formula	space group	functional	enthalpy of formation [eV per atom]	observed
hexagonal Re6OsIr	P-6m2	r2SCAN meta-GGA	-0.15	-
orthorhombic Mo3RuAl5B3	Cmcm	r2SCAN meta-GGA	-0.55	-
rhombohedral Sr7CaIr2O12	R32	r2SCAN meta-GGA	-2.54	-
C15b CaMgNi4	-	r2SCAN meta-GGA	-0.14	-
hexagonal Ni3Pt	P63/mmc	r2SCAN meta-GGA	-0.06	-
monoclinic MnCo4In11	P2/m	r2SCAN meta-GGA	-0.01	-
CaNb2O6	P-31m	r2SCAN meta-GGA	-3.09	CaNb2O6 (Pbcn): formation enthalpy = -3.068 eV/atom (powder, 298.15 K)
monoclinic HfGeBr4Cl2	Cm	r2SCAN meta-GGA	-1.35	-
RbLiAlF5	C2/c	r2SCAN+rVV10	-3.56	-
tetragonal AcRhC2	P41	r2SCAN meta-GGA	-0.39	-
orthorhombic ZnTiMoO6	Pbcn	r2SCANh	-2.43	-
Cd2GaNbO6	P21/c	r2SCANh	-2.07	-
tetragonal Er2CoB6	P4/mbm	r2SCAN meta-GGA	-0.64	-
rhombohedral silver tantalate (AgTaO3)	R-3c	r2SCAN meta-GGA	-2.23	-
rhombohedral LiSc2InS4	R-3m	r2SCAN meta-GGA	-1.76	-
rhombohedral Li2Sr2Ca2Ge2Te4Se3	R-3m	r2SCAN+rVV10	-1.40	-